Computed values

We ran evGW@r2SCAN on Ag₂HgSnSTe₃ in Cm, No. 8 (remark: doubtful) and found that its computed smallest direct gap is 0.225 eV.
We ran RPA@r2SCAN on CuCN in P6mm and found that its formation energy is 0.34 eV/atom. In experiments on CuCN (phase not stated), the formation enthalpy is 0.332 eV/atom (298 K).
When MgMnSi in P4/nmm, No. 129 is calculated with PBEsol+SOC, the net magnetic moment is 0.63 μB/atom.
When Mg₆SnSiNF in F-43m, No. 216 (-0.8% uniaxial strain along [111]) is calculated with r²SCAN, the lattice constant a is 8.676 Å, the density is 3.312 g/cm³, the mean distance to the nearest neighbour is 2.296 Å, the shortest distance from Mg to its first shell of neighbours is 2.085 Å, the longest distance from Mg to its first shell of neighbours is 2.256 Å and the mean transverse strain is 0.188 %.
When CrMn₂Co in Fm-3m, No. 225 is calculated with LDA (remark: doubtful), the volume is 10.6 Å³/atom.
We ran r²SCAN on ordered In₀.₅Al₀.₅N in P3m1, No. 156 and found that its volume is 12.9 Å³/atom.
We ran PET-OMAD-S (machine-learned potential) on Ta₂NbSiC₄ in P3m1, No. 156 (remark: without LO-TO splitting) and found that its highest zone-center phonon frequency is 728 cm-1.
When Cs₃TaSe₄ in I-42m, No. 121 is calculated with rSCAN, the formation energy is -1.24 eV/atom.
When SiBr₄ in I-43m, No. 217 (at 1 GPa) is calculated with HSE06+D3, the computed band gap is 5.31 eV.
When AlPO4 in P6422 (-2% biaxial strain in the (0001) plane) is calculated with r²SCAN, the volume is 13.9 Å³/atom. Measurements on unstrained AlPO4 (P3121) find a volume of 12.86 Å³/atom (diffraction).
When AgBi₂F₈ in C2/m, No. 12 is calculated with PET-MAD-S 1.6 (machine-learned potential), the shear modulus (Hill average) is 24.40 GPa, the Young's modulus (Hill average) is 63.20 GPa, the Poisson's ratio (Hill average) is 0.295, the longitudinal speed of sound in a polycrystal is 3.333 km/s, the transverse speed of sound in a polycrystal is 1.796 km/s and the elastic Debye temperature is 250.5 K.
When Ag₂NiAl₄ in R-3m, No. 166 is calculated with LDA, the density of states within about 0.2 eV of the Fermi level is 0.276 states/eV per atom.